DFT results

L10 NiCu (space group P4/mmm) | r²SCAN (remark: without LO-TO splitting) | top optical phonon 289 cm⁻¹
Cu2ZnSiSe3S (space group Cm) | r²SCAN (remark: without LO-TO splitting) | top optical phonon 454 cm⁻¹
RuP2O7 (space group P-1) | r²SCAN (remark: without LO-TO splitting) | top optical phonon 1203 cm⁻¹
SrSiO3 (space group P212121) | r²SCAN (remark: without LO-TO splitting) | top optical phonon 1052 cm⁻¹
Sc6TeO12 (space group R-3) | r²SCAN (remark: without LO-TO splitting) | top optical phonon 756 cm⁻¹
K4CaNp3O12 (space group Im-3m) | r²SCAN (remark: without LO-TO splitting) | top optical phonon 772 cm⁻¹
AgIr(SO4)2 (space group C2/m) | r²SCAN (remark: has imaginary modes; without LO-TO splitting) | top optical phonon 1283 cm⁻¹
Sr3PtGa10O20 (space group C2/m) | r²SCAN (remark: without LO-TO splitting) | top optical phonon 823 cm⁻¹
MgAl2O4 (space group P3m1) | r²SCAN (remark: without LO-TO splitting) | top optical phonon 841 cm⁻¹ [experiment: MgAl2O4 (cubic spinel, Fd-3m): highest zone-centre phonon = 782 cm⁻¹ (single crystal, Raman spectroscopy)]
Cs7Cd3Br13 (space group I4/mcm) | r²SCAN+rVV10 (remark: without LO-TO splitting) | top optical phonon 210 cm⁻¹
Sr2AlVO5 (space group Ima2) | r²SCAN+U (remark: without LO-TO splitting) | top optical phonon 840 cm⁻¹
ScPtBi (space group F-43m) | r²SCAN (remark: without LO-TO splitting) | top optical phonon 201 cm⁻¹
Sc3MgN (space group Pm-3m) | r²SCAN (remark: without LO-TO splitting) | top optical phonon 396 cm⁻¹
SrMg3SnN4 (space group Cm) | r²SCAN (remark: without LO-TO splitting) | top optical phonon 714 cm⁻¹
Ti8AlC4 (space group I4/m) | r²SCAN (remark: without LO-TO splitting) | top optical phonon 680 cm⁻¹
SrAg2F4 (space group C2/m) | r²SCAN (remark: has imaginary modes; without LO-TO splitting) | top optical phonon 366 cm⁻¹